Computed values

Task: estimate the GGA-PBE result for Sn substituting for As in ilmenite-type LiAsO3 in R-3 (12.5% Sn).
Answer: cell length a 4.963 Å, cell parameter along the c axis 14.51 Å, average distance from the dopant site to its 6 nearest neighbors 2.073 Å and change in average atomic volume 2.948 %

Task: estimate the PBE+D3(BJ) result for Cl substituting for Se (next to 3 Nb) in NbWSe2Te2 in P3m1 (1 in 8).
Answer: cell length a 3.443 Å, cell parameter along the c axis 13.22 Å, average distance from the dopant site to its 3 nearest neighbors 2.584 Å and change in average atomic volume -0.364 %

Q: What does GGA-PBEsol give for Sr3Zn4Sb4 in C2/m?
A: The cell length a is 8.838 Å, the cell length b is 15.29 Å and the cell parameter along the c axis is 5.034 Å.

Q: What does GGA-PBEsol give for Pb replacing Ta in NbTaC in No. 156 (16.7% Pb)?
A: The cell length a is 3.115 Å, the cell parameter along the c axis is 5.026 Å, the average distance from the dopant site to its 3 nearest neighbors is 2.603 Å and the change in average atomic volume is 2.704 %.

Task: estimate the PBE+D3(BJ) result for As substituting for Se (site 4 of 5) in Zr2Sn2S3Se5 in P1 (1 in 10).
Answer: cell length a 3.706 Å, cell length b 6.467 Å, cell parameter along the c axis 12.55 Å, average distance from the dopant site to its 3 nearest neighbors 2.714 Å and change in average atomic volume -0.501 %

Task: estimate the GGA-PBEsol result for Zr4CAs4 in No. 139.
Answer: cell length a 4.634 Å, cell parameter along the c axis 21.52 Å, density ρ 4.863 g/cm3, average nearest-neighbor distance ⟨d_NN⟩ 2.501 Å and shortest interatomic distance 2.317 Å

Task: estimate the GGA-PBE result for ScAlO3 (scandium orthoaluminate) in No. 148.
Answer: cell length a 5.076 Å, cell parameter along the c axis 13.86 Å, density ρ 3.864 g/cm3, average nearest-neighbor distance ⟨d_NN⟩ 1.936 Å and shortest interatomic distance 1.909 Å
Measurements on ScAlO3 (perovskite, Pnma) find a density of 4.28 g/cm³.

Task: estimate the r²SCAN result for S replacing As in chalcopyrite BeSiAs2 (1 in 16).
Answer: cell length a 5.342 Å, cell parameter along the c axis 10.54 Å, average distance from the dopant site to its 4 nearest neighbors 2.281 Å and change in average atomic volume -0.963 %

Q: What does DFT-LDA give for Sc replacing Ta (site 1 of 3) in Ta3TiC3 in No. 160 (1 in 12)?
A: The cell length a is 3.087 Å, the cell parameter along the c axis is 29.69 Å, the average distance from the dopant site to its 6 nearest neighbors is 2.255 Å and the change in average atomic volume is 0.602 %.

Q: What does PBE+D3(BJ) give for Bi2Sb2STe5 in Cm?
A: The cell length a is 7.390 Å, the cell length b is 4.266 Å and the cell parameter along the c axis is 19.73 Å.

Task: estimate the GGA-PBEsol result for Si replacing Sc in Al2ScN3 in No. 186 (1 in 6).
Answer: cell length a 3.216 Å, cell parameter along the c axis 15.21 Å, average distance from the dopant site to its 4 nearest neighbors 1.754 Å and change in average atomic volume -2.525 %

Task: estimate the GGA-PBE result for Ga2AlIn3N6 in No. 157.
Answer: cell length a 5.850 Å, cell parameter along the c axis 5.540 Å, density ρ 6.017 g/cm3, average nearest-neighbor distance ⟨d_NN⟩ 1.986 Å and shortest interatomic distance 1.877 Å

Q: What does GGA-PBE give for Cl replacing O (site 4 of 4) in Hf3SrBa2O9 in No. 65 (1 in 18)?
A: The cell length a is 6.041 Å, the cell length b is 18.05 Å, the cell parameter along the c axis is 4.193 Å, the average distance from the dopant site to its 2 nearest neighbors is 2.515 Å and the change in average atomic volume is 3.677 %.

Q: What does GGA-PBEsol give for SnC (tin monocarbide) in No. 58?
A: The cell length a is 5.857 Å, the cell length b is 6.244 Å, the cell parameter along the c axis is 3.528 Å, the density ρ is 6.729 g/cm3, the average nearest-neighbor distance ⟨d_NN⟩ is 1.862 Å and the shortest interatomic distance is 1.507 Å.

Q: What does GGA-PBE give for Cl substituting for Se (next to 4 Mg and 2 Zn) in MgZnSe2 in P4/mmm (1 in 16)?
A: The cell length a is 3.838 Å, the cell parameter along the c axis is 5.491 Å, the average distance from the dopant site to its 6 nearest neighbors is 2.813 Å and the change in average atomic volume is 0.276 %.

Q: What does GGA-PBE give for ordered Sn0.5Ge0.5 in No. 69?
A: The cell length a is 5.511 Å, the cell length b is 6.094 Å, the cell parameter along the c axis is 11.45 Å, the density ρ is 6.610 g/cm3, the average nearest-neighbor distance ⟨d_NN⟩ is 2.727 Å and the mean bond length at the Sn site for 6-fold coordination is 3.047 Å.

Task: estimate the r²SCAN result for Cu replacing Ni in NiCo3Si8 in No. 221 (1 in 4).
Answer: cell length a 5.330 Å, average distance from the dopant site to its 8 nearest neighbors 2.373 Å and change in average atomic volume 0.426 %

Q: What does GGA-PBEsol give for PtZnF6 in No. 148?
A: The cell length a is 5.002 Å and the cell parameter along the c axis is 13.74 Å.
In the lab, PtZnF6 (R-3) shows a = 4.98, c = 13.82 Å (diffraction).

Q: What does PBE+D3(BJ) give for TaSSe in No. 186?
A: The cell length a is 3.362 Å and the cell parameter along the c axis is 12.05 Å.

Task: estimate the GGA-PBE result for zinc-blende copper monochloride in No. 216.
Answer: cell length a 5.441 Å, density ρ 4.083 g/cm3, average nearest-neighbor distance ⟨d_NN⟩ 2.356 Å and shortest interatomic distance 2.356 Å
As measured, it has a = 5.416 Å (sphalerite, 298 K) and a density of 4.136 g/cm³ (nantokite, 298 K).

Q: What does GGA-PBEsol give for Al replacing Cd in cubic perovskite caesium cadmium fluoride in No. 221 (1 in 7)?
A: The cell length a is 4.440 Å and the average distance from the dopant site to its 6 nearest neighbors is 1.853 Å.

Q: What does GGA-PBEsol give for orthorhombic lithium magnesium nitride?
A: The cell length a is 7.155 Å, the cell length b is 3.480 Å, the cell parameter along the c axis is 4.990 Å, the density ρ is 2.419 g/cm3, the average nearest-neighbor distance ⟨d_NN⟩ is 2.102 Å and the shortest interatomic distance is 2.094 Å.
Experiment gives it a = 7.159, b = 3.507, c = 5.014 Å (powder, on the paper's own axes). Experiment gives LiMgN (antifluorite type) a density of 2.41 g/cm³.

Q: What does GGA-PBEsol give for LaTaO4 (lanthanum orthotantalate) in No. 15?
A: The cell length a is 7.177 Å, the cell length b is 11.38 Å, the cell parameter along the c axis is 5.120 Å, the density ρ is 7.853 g/cm3, the average nearest-neighbor distance ⟨d_NN⟩ is 1.985 Å and the lattice angle β of the conventional cell is 129.0 degrees.

Task: estimate the GGA-PBEsol result for ZrSiC2 in No. 156.
Answer: cell length a 3.302 Å and cell parameter along the c axis 16.70 Å

Q: What does r²SCAN give for Ga substituting for Ge (next to 6 Ag and 3 Sc) in ScAgGe in P31m (1 in 18)?
A: The cell length a is 6.895 Å, the cell parameter along the c axis is 4.017 Å, the average distance from the dopant site to its 9 nearest neighbors is 2.719 Å and the change in average atomic volume is -0.013 %.

Q: What does rev-vdW-DF2 give for alpha-germanium(II) sulfide?
A: The cell length a is 10.59 Å, the cell length b is 3.687 Å, the cell parameter along the c axis is 4.271 Å, the density ρ is 4.168 g/cm3, the average nearest-neighbor distance ⟨d_NN⟩ is 2.457 Å and the average layer-to-layer distance is 5.297 Å.
Experiment gives GeS (Pnma) a = 10.44, b = 3.65, c = 4.3 Å (diffraction, on the paper's own axes) and a density of 4.24 g/cm³ (single crystal, 298 K).

Task: estimate the PBE+D3(BJ) result for W3S5Te in Cm.
Answer: cell length a 12.75 Å, cell length b 3.216 Å, cell parameter along the c axis 9.783 Å, density ρ 8.254 g/cm3, average nearest-neighbor distance ⟨d_NN⟩ 2.438 Å and lattice angle β of the conventional cell 122.7 degrees

Q: What does GGA-PBEsol give for Sb substituting for Pb in rock-salt PbTe in Fm-3m (6.25% Sb)?
A: The cell length a is 6.425 Å, the average distance from the dopant site to its 6 nearest neighbors is 3.124 Å and the change in average atomic volume is -0.534 %.

Q: What does r²SCAN give for Au substituting for Mg in Mg in Fm-3m (1 in 27)?
A: The cell length a is 4.442 Å, the average distance from the dopant site to its 12 nearest neighbors is 3.065 Å and the change in average atomic volume is -2.731 %.

Task: estimate the GGA-PBE result for ordered Sn0.5Si0.5C in No. 156.
Answer: cell length a 3.347 Å and cell parameter along the c axis 11.04 Å

Q: What does DFT-LDA give for RuTiBa2O6 in No. 123?
A: The cell length a is 5.585 Å, the cell parameter along the c axis is 3.882 Å, the density ρ is 7.125 g/cm3, the average nearest-neighbor distance ⟨d_NN⟩ is 2.114 Å and the mean bond length at the Ba site for 12-fold coordination is 2.777 Å.

Task: estimate the PBE+D3(BJ) result for I replacing Se in Sn3S5Se in No. 156 (1 in 4).
Answer: cell length a 3.709 Å, cell parameter along the c axis 17.83 Å, average distance from the dopant site to its 3 nearest neighbors 3.027 Å and change in average atomic volume 1.896 %